DFT (PBEsol) gives rhombohedral Be3ZnS3Se (R3m) a Debye temperature derived from elastic moduli of 500.3 K. r2SCAN-L gives Ge3Si (P-4m2) (+3% uniaxial strain along [001]) an E(ε) − E(0) of 8.118 meV atom⁻¹ and a uniaxial stress (+ tensile, − compressive) of 3.058 GPa. DFT (r2SCAN) gives tetragonal ordered In0.2Ga0.4Al0.4Sb (I-4m2) a ΔE_f of -0.2 eV/atom. DFT-LDA gives 8H-SiC (P6_3mc) (+3% uniaxial deformation along [1-100]) an E(ε) − E(0) of 12.59 meV atom⁻¹ and a uniaxial stress (+ tensile, − compressive) of 13.81 GPa. hybrid DFT (HSE06) predicts that AgSbO2 (C2/c) (on the lattice of NaSbO2) has a calculated bandgap energy of 2.1 eV. DFT (r2SCAN) gives monoclinic ordered FeAl1.5Ga0.5 (C2) (biaxially strained by +1% in the (001) plane) a lowest q = 0 optical phonon frequency ν_opt (minus sign if imaginary) of 110.8 cm^-1. AK13 predicts that orthorhombic ordered Ga0.75Al0.25P0.5As0.5 (Pmm2) (at 0.5 GPa) has a direction-averaged optical dielectric constant of 8.486 and a polarization-averaged long-wavelength refractive index of 2.913. DD-PBE0 predicts that rhombohedral CsBiSTe (R3m) has a calculated bandgap energy of 1.9 eV. DFT (PBEsol) predicts that trigonal Ta2Nb3CN4 (P3m1) (same cell size and shape as Ta2W3CN4) has a 300 K lattice-scattering resistivity in the basal plane of 13.79 micro-ohm cm, a c-axis resistivity due to electron-phonon scattering at 300 K of 77.01 micro-ohm cm, a λ_e-ph of 0.190 and a mean free path l_e of conduction electrons at 300 K of 11.10 nm. GFN1-xTB (tight binding) predicts that tetragonal PtS (biaxially strained by -4.5% in the (100) plane) has a V/N of 18 Å3/atom. Measurements on unstrained PtS (P42/mmc) find a volume of 18.36 Å³/atom (diffraction). hybrid DFT (HSE06) predicts that rhombohedral In3Ga2Al2As7 (R3m) (same cell size and shape as In3Ga2Al2P7) has a calculated bandgap energy of 1.3 eV. HSEsol gives Mo2S2SeTe (Cm) (+2% biaxial strain in the (100) plane) a calculated direct gap E_g,dir of 1.503 eV.